With DFT (r2SCAN), we obtain for Ir<sub>3</sub>RuMn [C2/m] a magnitude of e²qQ/h at the Ru site of 16.7 MHz and a highest ν<sub>NQR</sub>(Ru) of 4.89 MHz. With DFT (r2SCAN), we obtain for Pd<sub>9</sub>SrBa<sub>2</sub> [R-3m] a bulk resistivity times mean free path along the axis where the product is largest of 35.3 ×10⁻¹⁶ Ω m² and a charge-current spin polarization P<sub>j</sub> of -6 %. With r2SCAN+rVV10, we obtain for C<sub>8</sub>H<sub>8</sub>BiCl<sub>3</sub>N<sub>4</sub> [P-1] an in-plane m<sub>e</sub>* of 4.7 mₑ, a conduction-band density-of-states effective mass of 8.6 mₑ, a conduction band effective density of states N<sub>c</sub> at 300 K of 6.3e+20 per cm³, a splitting between the lowest and second-lowest conduction bands of 0.11 eV, a hole effective mass m<sub>p</sub>* of 2.2 mₑ and an in-plane m<sub>h</sub>* of 1.7 mₑ. Calculations on BeNaCl<sub>3</sub> [P-1] with r2SCAN+rVV10 yield a magnitude of e²qQ/h at the Be site of 0.336 MHz and a highest ν<sub>NQR</sub>(Be) of 0.189 MHz. With DFT (r2SCAN), we obtain for Pt<sub>2</sub>Mg<sub>5</sub> [Ibam] a mean Mg Bader volume of 6.7 Å³ and a mean Pt Bader volume of 46.9 Å³. Calculations on RhPCl<sub>2</sub> [P3m1] with r2SCAN+rVV10 yield an electron effective mass in the ab plane of 0.61 mₑ and a c-axis electron effective mass of 0.97 mₑ. Calculations on Bi<sub>4</sub>O<sub>5</sub>F<sub>2</sub> [P2<sub>1</sub>] with DFT (r2SCAN) yield an occupation n_6s per Bi atom of 1.7, a normalized first moment of the occupied Bi 6s projected density of states about the VBM of -8.03 eV, an occupation n_6p per Bi atom of 1.4, a normalized first moment of the occupied Bi 6p projected density of states about the VBM of -3.20 eV, an occupation n_2p per O atom of 5.0 and a normalized first moment of the occupied O 2p projected density of states about the VBM of -2.29 eV. Calculations on InPd<sub>3</sub>Sr<sub>4</sub> [Pmm2] with DFT (r2SCAN) yield a reflectance at 450 nm of 41 %, a reflectance at 550 nm of 52 %, a reflectance at 633 nm of 54 % and a reflectance at 650 nm of 53 %. With DFT (r2SCAN), we obtain for Sr2MgAu7 [P-4m2] a 400–700 nm absorption cross section per volume of a sphere in water in the small-particle limit of 31 μm²/μm³ and a 700–1350 nm absorption cross section per volume of a sphere in water in the small-particle limit of 6.5 μm²/μm³. Calculations on Ni<sub>5</sub>Mn<sub>2</sub>Si [Pbam] with DFT (r2SCAN) yield a B<sub>0</sub> of 190 GPa. Calculations on C<sub>10</sub>H<sub>16</sub>Ag<sub>2</sub>I<sub>4</sub>N<sub>4</sub> [P-1] with r2SCAN+rVV10 yield an average volume per atom of 13.2 Å³ per atom. Experimentally, it has a volume of 13.15 Å³/atom (293 K, diffraction). Calculations on CuPdCa<sub>2</sub>Sb<sub>2</sub> [P-6m2] with DFT (r2SCAN) yield a lightness (L*) of 70, a color coordinate a* of 2, a CIELAB yellow-blue coordinate b* of -2 and a metric chroma C*<sub>ab</sub> of 2. With DFT (r2SCAN), we obtain for Ba<sub>2</sub>Cm(BO<sub>3</sub>)<sub>2</sub>Cl [P2<sub>1</sub>/m] a V<sub>zz</sub> at the Cl nucleus of -1.45 ×10²¹ V/m², an EFG asymmetry parameter η at the Cl site of 0.70, a magnitude of e²qQ/h at the Cl site of 2.87 MHz and a highest ν<sub>NQR</sub>(Cl) of 1.55 MHz. With DFT (r2SCAN), we obtain for SnGa<sub>2</sub>AuBa [Imm2] a lightness (L*) of 78, a color coordinate a* of 2, a CIELAB yellow-blue coordinate b* of 0.00 and a metric chroma C*<sub>ab</sub> of 2. With r2SCAN+rVV10, we obtain for Cs2PaNp2S6 [C2/m] an enthalpy of formation of -1.93 eV/atom. Calculations on Ni<sub>2</sub>ScCaAs<sub>2</sub> [P6<sub>3</sub>/mmc] with DFT (r2SCAN) yield a lightness (L*) of 70, a color coordinate a* of 1, a CIELAB yellow-blue coordinate b* of -3 and a metric chroma C*<sub>ab</sub> of 3. Calculations on SrRbBO<sub>3</sub> [P6<sub>3</sub>/mmc] with DFT (r2SCAN) yield a calculated band-gap energy of 3.76 eV. With DFT (r2SCAN), we obtain for Bi<sub>2</sub>PrLi<sub>3</sub> [P-3m1] an unscreened plasma frequency of 0.53 eV, an RMS Fermi velocity of 3.15 ×10⁵ m/s, a product of electrical resistivity ρ and carrier mean free path λ of 594 ×10⁻¹⁶ Ω m², a lowest plasma frequency ω<sub>p</sub> of 0.42 eV, a largest intraband plasma frequency of 0.70 eV and a product of bulk resistivity and mean free path (ρ<sub>0λ</sub>) along the optimal axis of 406 ×10⁻¹⁶ Ω m². With r2SCAN+U, we obtain for Fe<sub>5</sub>O<sub>3</sub>F<sub>7</sub> [C2] an occupation n_3d per Fe atom of 5.8, a normalized first moment of the occupied Fe 3d projected density of states about the VBM of -5.55 eV, an occupation n_2p per O atom of 5.2, a normalized first moment of the occupied O 2p projected density of states about the VBM of -3.71 eV, an occupation n_2p per F atom of 5.7 and a normalized first moment of the occupied F 2p projected density of states about the VBM of -5.79 eV. With DFT (r2SCAN), we obtain for VCu2 [P6/mmm] an interband contribution to ε<sub>2</sub> at 3 eV of 14 and an interband contribution to ε<sub>2</sub> at 5 eV of 7.4. Calculations on PbGd2Br2 [P-3m1] with r2SCAN+rVV10 yield a largest sphere-integrated spin magnetic moment of 7.08 Bohr magnetons. Calculations on ordered Sr<sub>0.5</sub>Ca<sub>0.5</sub>Ga<sub>2</sub>O<sub>4</sub> [Imm2] with DFT (r2SCAN) yield a splitting of the top two valence bands of 0.06 eV. Calculations on CeBi2O4Br [P4/mmm] with hybrid DFT (HSE06) yield a maximum absolute site-projected moment within Ce spheres of 0.93 Bohr magnetons. With r2SCAN+rVV10, we obtain for Ba2GeHLi [P21/m, No. 11] a V<sub>zz</sub> at the Li nucleus of 0.098 ×10²¹ V/m², an EFG asymmetry parameter η at the Li site of 0.70, a magnitude of e²qQ/h at the Li site of 0.095 MHz, a highest ν<sub>NQR</sub>(Li) of 0.051 MHz, a V<sub>zz</sub> at the Ge nucleus of 1.36 ×10²¹ V/m² and an EFG asymmetry parameter η at the Ge site of 0.19. Calculations on cotunnite (PbCl2) [Pnma] with r2SCAN+rVV10 yield a calculated derivative of the smallest direct gap with respect to ln V of 0.63 eV and a K of 33.2 GPa. As measured, it has a bulk modulus of 34 GPa. With r2SCAN+U, we obtain for ZnMnIn2F6 [Fm-3m] an enthalpy of formation of -2.36 eV/atom. Calculations on Eu4Ge3Si [Pmm2] with DFT (r2SCAN) yield a bulk resistivity times mean free path along the axis where the product is largest of 41.1 ×10⁻¹⁶ Ω m² and a charge-current spin polarization P<sub>j</sub> of 9 %. Calculations on CaB2C2 [P4/mbm] with DFT (r2SCAN) yield an unscreened Drude plasma frequency ħω_p of 2.31 eV, a position of the lowest plasmon resonance of 0.66 eV, an interband transition threshold of 1.02 eV, a transparency window width above the plasmon energy of 0.36 eV, an opaque-surface solar absorptance α<sub>sol</sub> of 68 % and a daylight transmission at 10 nm thickness of 59 %. Calculations on AlAgBa<sub>2</sub>S<sub>4</sub> [P2<sub>1</sub>/c] with r2SCAN+rVV10 yield a splitting of the top two valence bands of 0.00 eV. Calculations on Rh<sub>5</sub>Ti<sub>2</sub>Si [Pbam] with DFT (r2SCAN) yield a Fermi-level density of states of 0.42 per eV per atom. With r2SCAN+rVV10, we obtain for Cd<sub>2</sub>Cu<sub>2</sub>Sr<sub>3</sub>Sb<sub>4</sub> [P-3m1] an average volume per atom of 27.6 Å³ per atom. Calculations on Ti<sub>2</sub>Hf<sub>3</sub>Sc [P-62m] with DFT (r2SCAN) yield a magnitude of the Ti spin magnetic moment with spin-orbit coupling of 0.82 Bohr magnetons.